DFT results

Na3BiO4 (Cmmm) was studied in PET-OMat-S (machine-learned potential), where its cell volume per atom equals 13.6 Å3/atom. In the lab, Na3BiO4 (P2/c) shows a volume of 13.08 Å³/atom (diffraction).

Within PBEsol, wurtzite CdO (P63mc) is found to have a cell volume per atom of 16.2 Å3/atom. Measurements on CdO (Fm-3m) find a volume of 12.95 Å³/atom (diffraction).

Within PBEsol, VNbN₂ (Pmm2, orthorhombic) is found to have a cell volume per atom of 9.5 Å3/atom.

ZnCd₂S₃ (I4̄m2, tetragonal) (+3% (001) biaxial strain) was studied in PBE, where its cell volume per atom equals 24.3 Å3/atom.